Computed values

wurtzite aluminum arsenide (P6₃mc, #186)
functional: PW91
theoretical band gap: 1.79 eV
experiment: AlAs (zinc blende, F-43m): band gap 2.1 eV (photoresponse of surface barrier contact)

KNaAu₂ (P4/mmm, #123)
functional: DFT (PBEsol)
theoretical band gap: 0.00 eV

MoVS₂TeSe (P3m1, #156), 1 + 1 superlattice
functional: DFT-LDA
theoretical band gap: 0.00 eV

CdZnTe2 (I-42d)
functional: HSE06@PBE
theoretical band gap: 1.76 eV